Simulation summary

Ru4AlSi3 [I4/mmm] by r2SCAN meta-GGA → mean atomic volume 12.5 Å^3/atom
tetragonal Dy2CrGeO8 [No. 119] by r2SCAN meta-GGA → mean atomic volume 13.2 Å^3/atom
orthorhombic TaWSi4 [No. 22] by r2SCAN meta-GGA → mean atomic volume 13.9 Å^3/atom
2H-MoS2 by r²SCAN+rVV10 → mean atomic volume 18.1 Å^3/atom [experimental value: volume = 17.86 Å³/atom (diffraction)]